DFT results

crystal, symmetry, case, theory, remark, result, experiment
ZrTi₂Se₆, "R3̄, rhombohedral", -, r²SCAN+D3(BJ)-ATM, -, formation enthalpy -1.38 eV/atom, -
InGa4AlNP5, Cm, -, PET-MAD-S 1.6 (machine-learned potential), -, aggregate compressional wave velocity VP 6.018 km/s; shear sound speed (polycrystalline) 3.460 km/s; elastic-constant Debye temperature TD 425.8 K, -
TaVSn₂, "I4mm, tetragonal", 1 GPa, MS-B86bl, -, density of states N(E) averaged over approximately EF ± 0.2 eV 0.851 states/eV per atom; average vF 3.071 10⁵ m/s, -
Cs2LiTlCl6, Fm-3m, +1% biaxial strain in the (001) plane, HISS, -, calculated smallest valence-to-conduction band gap at the same k-point 3.405 eV, -
MgYNO, "P4/mmm, tetragonal", -, PBEsol, -, formation enthalpy -2.20 eV/atom, -
Cd₆STe₅, "C222, orthorhombic", -, PBEsol, -, formation enthalpy -0.41 eV/atom, -
Sc₂TaNbO₈, "C2, monoclinic", -, PBEsol, -, static εr 29.5, -
Na₃HF₂, "Immm, orthorhombic", -, PBEsol, without LO-TO splitting, highest optical phonon frequency at Γ 797 1/cm, -
BeMg₄Se₅, "I4̄, tetragonal", same cell size and shape as BeCd₄Se₅, r²SCAN, without LO-TO splitting, highest optical phonon frequency at Γ 390 1/cm, -
Bi₂O₂Se, "I4/mmm, tetragonal", (110)-plane biaxial strain: -1.5%, WC, -, mean atomic volume 17.8 Å³ per atom, unstrained Bi2O2Se (I4/mmm): volume 18.49 Å³/atom (diffraction)
CoRhIn₂O₈, "P1̄, triclinic", -, AM05, -, magnetic moment 0.16 μB/atom, -
GaAl3As3Sb, R3m, -, PBEsol, -, shear sound speed (polycrystalline) 2.945 km/s; elastic-constant Debye temperature TD 336.7 K, -
kesterite-type Cu₂ZnSnSe₄, -, (001)-plane biaxial strain: +2%, HSE06, -, calculated smallest valence-to-conduction band gap at the same k-point 0.681 eV, unstrained Cu2ZnSnSe4 (I-4): band gap 1.0 eV (direct)
In₂S, "Cmcm, orthorhombic", (001)-plane biaxial strain: -4.5%, HSE06, -, frequency of the lowest Γ-point optical mode (negative values denote imaginary frequencies) -62.41 1/cm, -
TiSn₂Se₆, "C2/m, monoclinic", -2.4% strain applied along the [010] axis, r²SCAN+D3(BJ), without LO-TO splitting, highest optical phonon frequency at Γ 277 1/cm, -
BaAgI₃, "C2/m, monoclinic", -, vdW-DF3-opt2, doubtful: it includes the strain energy of another functional's geometry, formation enthalpy -1.45 eV/atom, -
FrRb₃Br₄, "Cmmm, orthorhombic", -, HSE06, -, formation enthalpy -1.91 eV/atom, -
InMnSn, P4/nmm, -, r²SCAN, -, mean atomic volume 22.2 Å³ per atom, -
Cd2Si2PSb3, C2, -, PBEsol0+SOC, -, mean atomic volume 26.8 Å³ per atom, -
Cd3Sn3Se5Te, P3m1, -, PET-MAD-S 1.6 (machine-learned potential), without LO-TO splitting, highest optical phonon frequency at Γ 184 1/cm, -
NaAg₃Cl₂I₂, "C2, monoclinic", -, PBEsol, -, bulk modulus B0 17 GPa, -
ZrTa₂C, "Cmmm, orthorhombic", (001)-plane biaxial strain: +2%, vdW-DF-cx, -, density of states N(E) averaged over approximately EF ± 0.2 eV 0.541 states/eV per atom; average vF 3.462 10⁵ m/s; strain energy 17.19 meV/atom; mean in-plane stress σ∥ (positive = tensile) 8.286 GPa, -
ZrTi₃Mo₆Cr₂, "R3m, rhombohedral", -, PBEsol, -, elastic modulus C33 285.1 GPa; elastic modulus C44 59.12 GPa; VRH Poisson's ratio 0.355; aggregate compressional wave velocity VP 6.089 km/s; shear sound speed (polycrystalline) 2.890 km/s; elastic-constant Debye temperature TD 384.6 K, -
Cd₂MnS₃, "P6₃mc, hexagonal", (112̄0)-plane biaxial strain: +1%, HSE06, not the ground state, magnetic moment 0.83 μB/atom, -